orthorhombic SrPbO3 was studied in a Pourbaix diagram (r2SCAN, with tabulated energies of ions and oxides), where its largest share of its atoms other than O and H that dissolve or leave as gas at pH 1 from −0.7 to 0.7 V equals 100 %, its volume of the solids with oxygen that it turns into where it is least stable at pH 1 from −0.7 to 0.7 V, over its own equals 0.0 and its largest driving force to decompose in water at pH 1 from −0.7 to 0.7 V equals 1.47 eV per atom.
Within a Pourbaix diagram (r2SCAN+rVV10, with tabulated energies of ions and oxides), Bi2TeSe2 in P3m1 is found to have a largest share of its atoms other than O and H that dissolve or leave as gas at pH 1 from −0.7 to 0.7 V of 100 %, a volume of the solids with oxygen that it turns into where it is least stable at pH 1 from −0.7 to 0.7 V, over its own of 0.0 and a largest driving force to decompose in water at pH 1 from −0.7 to 0.7 V of 0.60 eV per atom.
Within a Pourbaix diagram (r2SCAN+rVV10, with tabulated energies of ions and oxides), zinc-blende CdTe in F-43m is found to have a largest share of its atoms other than O and H that dissolve or leave as gas at pH 1 from −0.7 to 0.7 V of 100 %, a volume of the solids with oxygen that it turns into where it is least stable at pH 1 from −0.7 to 0.7 V, over its own of 0.0 and a largest driving force to decompose in water at pH 1 from −0.7 to 0.7 V of 1.17 eV per atom.
Within a Pourbaix diagram (r2SCAN, with tabulated energies of ions and oxides), BiTaO3S in Cmcm is found to have a largest share of its atoms other than O and H that dissolve or leave as gas at pH 1 from −0.7 to 0.7 V of 33 %, a volume of the solids with oxygen that it turns into where it is least stable at pH 1 from −0.7 to 0.7 V, over its own of 0.8 and a largest driving force to decompose in water at pH 1 from −0.7 to 0.7 V of 0.62 eV per atom.